formula  space group  experimental value  functional  result
RbK3(O2)4  I4/mmm  -  r2SCAN meta-GGA  m_e* in the ab plane 4.5 m₀; electron mass parallel to the c-axis 29 m₀
MgNiPt₂  P4/mmm, no. 123  -  r2SCAN meta-GGA  first-neighbor distance r(Mg–Pt) 2.63 Å; first-neighbor distance r(Ni–Pt) 2.63 Å
Zr₂ON₂  Cm, no. 8  -  r2SCAN meta-GGA  m_n* at 14° to the bc-plane normal 0.80 m₀; electron effective mass along a direction 14° from [001] 1.9 m₀; electron effective mass along [010] 4.2 m₀
BaB₂Te₂S₆  P1̄, no. 2  -  r²SCAN+rVV10  Ba-site V_zz 11.4 ×10²¹ V/m²; EFG asymmetry parameter η at the Ba site 0.20; Ba NQCC (absolute value) 65.3 MHz; position of the highest-frequency peak in the barium NQR spectrum 32.9 MHz; B-site V_zz 2.19 ×10²¹ V/m²; EFG asymmetry parameter η at the B site 0.42
IrZnIn₂  P6₃/mmc, no. 194  -  r2SCAN meta-GGA  n(Ir 5d) per atom summed over filled states 8.3; occupied Ir 5d band centre relative to E_F -2.79 eV; n(Zn 3d) per atom summed over filled states 10; occupied Zn 3d band centre relative to E_F -7.54 eV; n(In 5s) per atom summed over filled states 1.0; occupied In 5s band centre relative to E_F -6.90 eV
Cu3Mn3S8  R-3m  -  r2SCAN meta-GGA  maximum ρλ over the transport axes 40.0 ×10⁻¹⁶ Ω m²; degree of spin polarization of the current 72 %
NaNdGa4S8  Fddd  volume = 21.97 Å³/atom (diffraction)  r2SCAN meta-GGA  mean atomic volume 22 Å3/atom
C₁₂H₁₂Ag₂CoN₈  P4̄2₁c, no. 114  -  r²SCAN+rVV10  m(Co) 2.38 Bohr magnetons
WHCl6  P-1  -  r²SCAN+U+rVV10  first-neighbor distance r(H–Cl) 1.56 Å; first-neighbor distance r(W–Cl) 2.28 Å
Ce₂O(PO₄)₂  Cmce, no. 64  -  r2SCAN meta-GGA  heat of formation -3.0 eV atom⁻¹
Mg₂MnF₆  P3̄1m, no. 162  -  r²SCAN+U  Mn NQCC (absolute value) 2.02 MHz; position of the highest-frequency peak in the manganese NQR spectrum 0.607 MHz; F-site V_zz -5.15 ×10²¹ V/m²; EFG asymmetry parameter η at the F site 0.78
Ca₃Ni₇C₂  R3̄m, no. 166  -  r2SCAN meta-GGA  Fermi-level DOS projected onto Ca 3d orbitals (per eV per Ca atom) 0.096; Fermi-level DOS projected onto Ni 3d orbitals (per eV per Ni atom) 0.35; Fermi-level DOS projected onto C 2p orbitals (per eV per C atom) 0.24
NH₄Be(NH₃)F₃·NH₃  P2₁2₁2₁, no. 19  -  HSE06 hybrid DFT  calculated min. direct gap 6.96 eV; calculated E_g^SOC 6.96 eV
Ca2MgTcO6  P21/c  -  r2SCAN meta-GGA  calculated band gap of the insulating spin channel 2.14 eV
Y₂Zr₃Si₄  P2₁/c, no. 14  -  r2SCAN meta-GGA  shear modulus 75.8 GPa; Young's modulus 186 GPa; Poisson ratio (ν) 0.23; mass density 5.15 g/cm^3; K 115 GPa; A_U 0.11
LiAg₂BrCl₂  Cmc2₁, no. 36  -  HSE06 hybrid DFT  calculated min. direct gap 3.34 eV; calculated E_g^SOC 3.22 eV